Crystal	Space group	System	Method	Remark	Result	measured
intermetallic AgCu	P4/nmm, #129	Cd-for-Cu substitution, 12.5% Cd	PBEsol	doubtful: the k-mesh, or the interpolation on it, may be too coarse	average DOS within approximately ±0.4 eV of the Fermi level 0.264 states/eV per atom	-
Sn$_{3}$SiGe$_{4}$	P3m1, #156	neutral Ge-on-Si antisite defect, 32-atom cell, from the pure elements	PET-OMAD-S (machine-learned potential)	-	E$_{f}$ -0.16 eV	-
niobium(IV) selenide	P6$_{3}$/mmc, #194	sheet, 3 layers	r²SCAN+D3(BJ)-ATM	-	vacuum work function 5.74 eV	NbSe2 (P63/mmc): work function 5.9 eV
ScAlN$_{2}$ (scandium aluminum nitride)	P3m1, #156	neutral vacancy on the N sublattice (next to 1 Al and 3 Sc), 36-atom cell	PBEsol	-	theoretical maximum gap around the Fermi energy 1.132 eV; theoretical E$_{gap}$ (HOMO-LUMO) 0.252 eV	-